crystal & symmetry & system & method & remark & theoretical E$_{g}$ [eV] & measured \\
\hline
Ba$_{3}$O$_{9}$Te$_{2}$ & P6$_{3}$/mmc, hexagonal & - & G0W0 with spin-orbit coupling & - & 5.34 & - \\
Sr7CuRu8F48 & P1 & - & hybrid DFT (HSE06) & - & 2.06 & - \\
BaO$_{6}$Te$_{2}$ & Cmcm, orthorhombic & - & G0W0 with spin-orbit coupling & - & 4.00 & - \\
AsO$_{3}$Pr & P2$_{1}$/m, monoclinic & - & hybrid DFT (HSE06) & 4f levels left out & 3.93 & - \\
GaInTe & I4$_{1}$md, tetragonal & - & hybrid DFT (HSE06) & - & 0.00 & - \\
Ag$_{24}$BiO$_{32}$P$_{7}$ & I23, cubic & - & r²SCANh & - & 0.80 & - \\
Ba$_{2}$BiLaO$_{6}$ & C2/m, monoclinic & - & r²SCAN+rVV10 & - & 2.66 & optical gap 1.77 eV (monoclinic double perovskite, powder, diffuse reflectance) \\
Ca3In2Br8 & R-3m & - & hybrid DFT (HSE06) & - & 4.29 & - \\
N$_{4}$Ti$_{3}$V & Pm$\bar{3}$m, cubic & - & DFT (r2SCAN) & - & 0.00 & - \\
AlAsBiIn & I2$_{1}$2$_{1}$2$_{1}$, orthorhombic & - & DFT (r2SCAN) & - & 0.00 & - \\
Zn4Se3S & R3m & - & hybrid DFT (HSE06) & - & 2.40 & - \\
Gd3ONSe2 & C2/m & - & hybrid DFT (HSE06) & - & 2.77 & - \\
Cu$_{2}$Li$_{2}$Se$_{4}$Zr & C2/m, monoclinic & - & r²SCAN+rVV10 & - & 0.00 & - \\
Sn2NbAsP6O24 & R3 & - & G0W0 with spin-orbit coupling & - & 6.11 & - \\
Ba$_{3}$H$_{5}$I & Cmcm, orthorhombic & - & hybrid DFT (HSE06) & - & 3.46 & - \\
CsGeIO$_{6}$ & P312, trigonal & - & evGW0 & - & 6.15 & - \\
Cs2RbYCl6 & Fm-3m & - & DFT (r2SCAN) & - & 5.75 & - \\
CaTa4O11 & P6322 & - & DD-r²SCANH with spin-orbit coupling & - & 5.66 & band gap 4.5 eV (optical transmission) \\
NiSc & Pm$\bar{3}$m, cubic & - & DFT (r2SCAN) & - & 0.00 & - \\
Mg$_{5}$Se$_{4}$Te & I$\bar{4}$m2, tetragonal & start: r²SCAN & GW (G₀W₀@r²SCAN) & - & 3.69 & - \\
Mg3In2S6 & R3 & - & hybrid DFT (HSE06) & - & 2.69 & - \\
As$_{4}$HgMgSn$_{2}$ & I$\bar{4}$, tetragonal & - & hybrid DFT (HSE06) & - & 0.46 & - \\
F$_{2}$Mg$_{3}$O$_{10}$Si$_{4}$ & P$\bar{1}$, triclinic & - & hybrid DFT (HSE06) & - & 7.33 & - \\
Cd$_{3}$O$_{8}$V$_{2}$ & Cmce, orthorhombic & - & DFT (r2SCAN) & - & 3.15 & - \\
AgCaF$_{3}$ & R3c, rhombohedral & - & hybrid DFT (HSE06) & - & 4.32 & - \\
CdSe$_{4}$Zn$_{3}$ & Pmn2$_{1}$, orthorhombic & - & hybrid DFT (HSE06) & - & 2.20 & CdSe4Zn3 (alloy, F-43m): band gap 2.46 eV (film, 15 K, photoluminescence) \\
spinel CdIn2O4 & Fd-3m & - & DD-RSH-CAM with spin-orbit coupling & - & 3.61 & - \\
Mo$_{7}$S$_{16}$Zr & Cm, monoclinic & - & r²SCAN+D4 & - & 0.00 & - \\
SiTe & Pnma, orthorhombic & - & hybrid DFT (HSE06) & - & 0.33 & SiTe (amorphous): optical gap 1.24 eV (mobility edge to mobility edge transition, pump-probe reflectivity) \\
V16SbSe15 & Cm & - & DFT (r2SCAN) & - & 0.00 & - \\
Pb4SeBr6 & Cm & - & hybrid DFT (HSE06) & - & 2.69 & Pb4SeBr6 (Imm2): optical gap 1.6 eV (single crystal, 298 K, approximate value, reflectance) \\
Pb4SCl6 & Cm & - & an optimally tuned hybrid with spin-orbit coupling & - & 3.13 & Pb4SCl6 (Pb4SeBr6 type, Imm2): optical gap 2.5 eV (reflection spectra) \\